GFN1-xTB (tight binding) predicts that Si [C2/m] has a softest optical mode frequency at q = 0 (negative if unstable) of 88.74 cm⁻¹. rVV10 predicts that L11 PtCu [R-3m] has a density of states within about 0.2 eV of the Fermi energy of 0.457 states/eV per atom and a mean Fermi velocity ⟨vF⟩ of 7.050 10⁵ m/s. HSE06+D3(BJ)-ATM predicts that Sc5AlN6 [P3m1] (with the lattice vectors of Ga5AlN6) has a calculated lowest direct band-gap energy E_dir of 4.112 eV. PBEsol gives ordered MgSe0.25Te0.75 [P3m1] a crystal density of 3.687 g/cm3, a mean NN distance of 2.700 angstrom, an a-axis lattice constant of 4.476 angstrom, a lattice parameter c of 14.51 angstrom and an average distance from the Mg site to its 4 nearest neighbors of 2.737 angstrom. PBEsol predicts that CaAl2CGe [P3m1] has a density of states within about 0.2 eV of the Fermi energy of 0.207 states/eV per atom. r2SCAN predicts that ordered Cd0.5Hg0.5Se [R3m] has an a-axis lattice constant of 4.364 angstrom, a lattice parameter c of 21.32 angstrom, a crystal density of 6.674 g/cm3, a mean NN distance of 2.666 angstrom, a shortest center-to-vertex distance in the Se coordination polyhedron of 2.660 angstrom and a longest Se–neighbour distance in the first coordination sphere of 2.681 angstrom. PW91 gives a sheet of W3Se4 a density of states within about 0.2 eV of the Fermi energy of 0.431 states/eV per atom. As measured, unstrained Fe0.3333Co0.3333Ni0.3333 (alloy, Fm-3m) has a saturation moment per atom of 1.7 μB (5 K, SQUID magnetometry). PBEsol predicts that FeCoNi [P2/m] (+1.6% uniaxial strain parallel to [001]) has a net spin moment of 1.67 μB/atom. HSE06 predicts that Ba2PbHf3O9 [P4/mmm] has a calculated electronic band gap of 4.57 eV. r2SCAN gives Cd2HgSTe2 [Imm2] an a-axis lattice constant of 4.509 angstrom, a unit-cell edge length b of 4.511 angstrom, a lattice parameter c of 18.83 angstrom, a crystal density of 6.179 g/cm3, a mean NN distance of 2.712 angstrom and a shortest center-to-vertex distance in the Te coordination polyhedron of 2.814 angstrom. r2SCAN gives Y2SiGeO7 [Cm] (-3% uniaxial strain along [010]) (remark: doubtful) a direction-averaged hole mass mh (harmonic mean) of 2.511 m_e. AM05 gives YAgMg [P-62m] (with the lattice vectors of YAgGe) a density of states within about 0.2 eV of the Fermi energy of 0.938 states/eV per atom. HSEsol predicts that Hf2VN3 [P21/m] (FM spin arrangement) has a largest single-site spin moment (m_max) of 2.138 μ_B. RPBE predicts that IrCu [Pm-3m] has a mean Fermi velocity ⟨vF⟩ of 3.353 10⁵ m/s, a near-EF spin polarization of -6.48 % and an E − E(CuPt-type) of 224.8 meV/atom. PET-OMat-S (machine-learned potential) predicts that RuNi3Cu2Al4 [P3m1] has a softest optical mode frequency at q = 0 (negative if unstable) of 74.70 cm⁻¹. PBEsol predicts that SrCd3F8 [Pm-3m] has an a-axis lattice constant of 5.490 angstrom, a crystal density of 5.790 g/cm3, a mean NN distance of 2.364 angstrom, a shortest center-to-vertex distance in the F coordination polyhedron of 2.357 angstrom and a longest F–neighbour distance in the first coordination sphere of 2.818 angstrom.